Simulation summary

| Formula | Symmetry | System | Theory | Remark | Result | experiment |
|---|---|---|---|---|---|---|
| Sn4GeS3Te2 | R3m | (010) surface plane, film 8.3 angstroms in thickness | r²SCAN | - | E_vac − E_CBM 3.73 eV | - |
| W2Mo5 intermetallic | - | (001)-oriented slab, approximately 10 Å thick, {411} in cubic notation, with niobium replacing the outermost molybdenum | optB88-vdW | - | DOS near EF (about ±0.2 eV) 0.877 states/eV per atom | - |
| W3Re intermetallic | Immm | (010) surface plane, film 6.6 angstroms in thickness | GGA-PBEsol | - | surface energy 3.47 J/m^2 | - |
| lutetium oxide (Lu2O3) | R-3c | - | rVV10 | - | conduction-band effective mass 0.38 mₑ | - |
| GeSiO4 | C2221 | - | GGA-PBE | - | theoretical band gap Eg 4.24 eV | - |
| Mg4SeSTe2 | Pm | - | GGA-PBEsol | - | mean electronic dielectric constant ε∞ 5.207; n∞ (orientational average) 2.282 | - |
| rock-salt CsI | - | neutral vacancy on the Cs sublattice, 32-atom simulation cell, Cs-rich chemical potentials | PBEsol+D3(BJ) | doubtful: it includes the strain energy of another functional's geometry | E_f 4.79 eV | - |
| L10 NiCu | - | (110) surface plane, film 7.0 angstroms in thickness | GGA-PBEsol | doubtful | DOS near EF (about ±0.2 eV) 1.380 states/eV per atom | - |
| Ga2Te2S | Cc | - | r2SCAN+rVV10 | - | isotropic shear modulus μ (Hill approximation) 15.63 GPa; VRH-averaged elastic modulus E 40.26 GPa; maximum zone-centre vibrational frequency of the computational cell 325.6 cm^-1; VRH Poisson's ratio 0.288; isotropic aggregate VP 3.259 km/s; isotropic aggregate VS 1.779 km/s | - |
| mullite-type Bi2Al4O9 | - | Cd-on-Bi substitution, sublattice concentration 1/4 | GGA-PBEsol | - | energy of substitution 2.66 eV | - |
| VOCl | - | S-on-Cl substitution in a sheet, 25% S-doped | GGA-PBE | doubtful | work function φ 5.31 eV | - |
| cadmium manganese sulfide (Cd3MnS4) | I-42m | In-on-Cd substitution (site 2 of 2), sublattice concentration 1/12 | GGA-PBE | - | a-axis lattice constant 5.860 Å; c lattice constant 11.62 Å; average distance from the dopant site to its 4 nearest neighbors 2.617 Å; volumetric strain based on volume per atom 0.714 % | - |
| RuNi intermetallic | P4/mmm | - | GGA-PBEsol | - | DOS near EF (about ±0.2 eV) 1.412 states/eV per atom | - |
| Ga7As4Sb3 | R3 | Se-on-As substitution (site 2 of 2), sublattice concentration 1/8 | r2SCAN+rVV10 | doubtful | energy of substitution 0.26 eV | - |
| tetragonal SrTiO3 | I4/mcm | (100) surface plane, film 11.0 angstroms in thickness | GGA-PBE | - | ionization energy 6.24 eV | SrTiO3 (cubic perovskite, Pm-3m): ionisation energy = 7.5 eV ((001) face, photoelectron spectroscopy) |
| LiAg2Al intermetallic | Fm-3m | neutral vacancy on the Li sublattice, supercell size: 32 atoms | GGA-PBE | doubtful | DOS near EF (about ±0.4 eV) 0.305 states/eV per atom | - |
| titanium vanadium aluminum carbide (TiV3Al2C2) | P3m1 | - | GGA-PBEsol | - | B0 174 GPa | - |
| Li2H2SeO5 | P21 | - | PBE+D3(BJ) | - | mean atomic volume 11.1 Å³/atom | volume = 11.30 Å³/atom (293 K, diffraction) |
| Ga3As2Sb | Imm2 | (100) surface plane, film 6.2 angstroms in thickness | PET-MAD-S 1.6 (machine-learned potential) | - | surface energy 0.65 J/m^2 | - |
| SiGe2N4 | P1 | In-on-Ge substitution (site 6 of 8), sublattice concentration 1/8 | GGA-PBE | - | theoretical widest band gap in the vicinity of the Fermi level 2.598 eV; theoretical E_gap (HOMO-LUMO) 0.000 eV | - |
| akimotoite (MgSiO3) | - | (0001) surface plane, film 9.1 angstroms in thickness | GGA-PBE | - | ionization energy 5.12 eV | - |
| gallium aluminum arsenide (Ga5AlAs6) | R3 | neutral As on the Al site, 48-atom supercell, referenced to the pure elements | MACE-MPA-0 (machine-learned potential) | - | E_f 1.77 eV | - |
| MoSSe | - | freestanding sheet | r²SCAN | doubtful | E_vac − E_CBM 3.82 eV | - |
| CdSe | Fm-3m | - | GGA-PBE | - | Fermi-surface average of vF 4.086 10⁵ m/s | - |
| scandium indium gallium nitride (Sc3In3GaN7) | Cm | neutral vacancy on the N sublattice (site 2 of 7), 42-atom supercell, referenced to the pure elements | GGA-PBE | doubtful: it includes the strain energy of another functional's geometry | E_f 1.53 eV | - |
| rock-salt ZrC | Fm-3m | (001) surface, 4.7 Å film | GGA-PBE | - | mean NN distance 2.211 Å; film thickness (nucleus to nucleus) 2.211 Å; shortest interatomic distance d_min 2.211 Å | - |
| InGa3P2Sb2 | Fmm2 | - | PET-MAD-S 1.6 (machine-learned potential) | - | isotropic shear modulus μ (Hill approximation) 33.35 GPa; VRH-averaged elastic modulus E 83.88 GPa; maximum zone-centre vibrational frequency of the computational cell 324.7 cm^-1; enthalpy of mixing ΔH_mix from the P-4m2 end members In2PSb and Ga2PSb 11.57 meV per atom; VRH Poisson's ratio 0.258; empirically estimated Vickers hardness 5.036 GPa | - |
| CrB-type NbB | Cmcm | - | GGA-PBE | - | mean atomic volume 11.5 Å³/atom | volume = 11.39 Å³/atom (diffraction) |
| zinc titanium oxide (ZnTiO3) | C2/m | - | GGA-PBE | - | directionally averaged hole effective mass (harmonic mean) 0.842 mₑ; isotropic shear modulus μ (Hill approximation) 72.64 GPa; VRH-averaged elastic modulus E 183.4 GPa; maximum zone-centre vibrational frequency of the computational cell 732.5 cm^-1 | - |
| BaSrNF | R3m | - | GGA-PBE | doubtful | directionally averaged hole effective mass (harmonic mean) 3.752 mₑ | - |
| Sr4Bi3 intermetallic | I-43d | neutral Sr on the Bi site, 28-atom simulation cell, Bi-rich chemical potentials | DFT-LDA | - | E_f 3.04 eV | - |
| molybdenum nitride (MoN) | P63/mmc | - | LAK | - | DOS near EF (about ±0.4 eV) 0.399 states/eV per atom | - |